DFT results

crystal; space group; system; theory; remark; result; experimental value
ω-titanium; -; uniaxial strain ε = +1.2% along [1-100]; rSCAN; -; calculated band gap 0.0 eV; unstrained Ti (P63/mmc): band gap = 0 eV (a metal, no gap)
AuLaSSrTe2; Cmcm; biaxially strained by +1.6% in the (001) plane, cell otherwise fixed; r²SCAN; -; lowest optical phonon at the zone centre (negative if imaginary) -39.59 cm⁻¹; -
BiLuO2S; P3m1; -; PBEsol; -; elastic Debye temperature 323.6 K; -
B2GeSnZr4; P-6m2; at the lattice parameters of Nb4B2SnGe; r²SCAN; -; "mean distance to the nearest neighbour 2.416 Å; mean distance from the Zr site to its 3 nearest neighbours 2.295 Å"; -
F2OTe; Pca21; -; rVV10; -; lowest optical phonon at the zone centre (negative if imaginary) 40.48 cm⁻¹; -
lead(II) zirconate; Imma; -; optPBE-vdW; -; volume 15 Å³ per atom; PbZrO3 (Pbam): volume = 14.27 Å³/atom (100 K, diffraction)
AlCaSiZn2; I-4m2; -; r²SCAN; -; resistivity times mean free path, ρλ (along c) 128.0 10⁻¹⁶ Ω m²; -
CCo2RuSc; P4/mmm; -1% (001) biaxial strain; optB88-vdW; -; magnetic moment 0.2 μB per atom; -
aluminum monophosphide; P42/mnm; -; HISS; doubtful: it includes the strain energy of another functional's geometry; energy relative to the zinc blende structure 78.65 meV/atom; -
Cd2HfO6Sn; R3; -; TM; -; volume 13 Å³ per atom; -
IKO6Pt; P312; -; LDA; -; "hole mass (harmonic mean over directions) 2.311 m_e; shear modulus (Hill average) 29.42 GPa; Young's modulus (Hill average) 76.50 GPa; elastic constant C11 179.6 GPa; elastic constant C12 99.06 GPa"; -
AlAs2Ga2InN2; Pm; +1.5% (001) biaxial strain; PET-OMat-S (machine-learned potential); without LO-TO splitting; highest zone-center phonon 533 cm⁻¹; -
AsGa2Sb; P-4m2; -; HSE06; -; calculated band gap 0.8 eV; GaAs0.5Sb0.5 (alloy, F-43m): band gap = 0.81 eV
Cs2F6PRb; Fm-3m; -; PBEsol; -; "elastic constant C44 7.08 GPa; Poisson's ratio (Hill average) 0.346; longitudinal speed of sound in a polycrystal 3.472 km/s; transverse speed of sound in a polycrystal 1.685 km/s; elastic Debye temperature 208.1 K"; -
BeZn4SSe4; R3m; -; r2SCAN+SOC; -; formation energy -0.9 eV per atom; -
Ag2BaSrSb2; P-4m2; -; r²SCAN; -; formation energy -0.6 eV per atom; -
Al4PAs3; Pmm2; on the lattice of Ga4PAs3; HSE06; -; calculated smallest direct gap 2.103 eV; -
AgGaPt2; I4/mmm; -; WC; without LO-TO splitting; highest zone-center phonon 219 cm⁻¹; -
diindium sulfide; P-3m1; -; SCAN+rVV10; -; volume 25 Å³ per atom; -
Hg3MgTe5Zn; R3m; pressure: 1.5 GPa; PBEsol; -; volume 32 Å³ per atom; -
SnSrTe2; R-3m; -; mBEEF; -; electron effective mass 0.24 electron masses; -
Cu4OS3; I-42m; pressure: 7.5 GPa; HSE06; -; volume 15 Å³ per atom; -
beta-molybdenum digermanide; -; uniaxial strain ε = -1.6% along [001]; WC; -; calculated band gap 0.0 eV; unstrained MoGe2 (phase not stated): band gap = 0 eV (metallic, no gap)
MnO2Se2Sr2Zn; Cm; -; r2SCANh; -; largest spin moment on one atom 4.003 μB; -